Formula  Symmetry  Case  Theory  Calculated Eg [eV]  expt.
LiNbO3  C2/m  (010) biaxial strain, ε∥ = -2.25%, ε⊥ = 0  DFT (PBE)  3.54  unstrained LiNbO3 (R3c): band gap = 4.0 eV (approximate)
WMoSe4  P-6m2  -  LDA (VWN)  0.84  Mo0.5W0.5Se2 (monolayer, P63/mmc): optical gap = 1.65 eV (monolayer, 12 K, photoluminescence)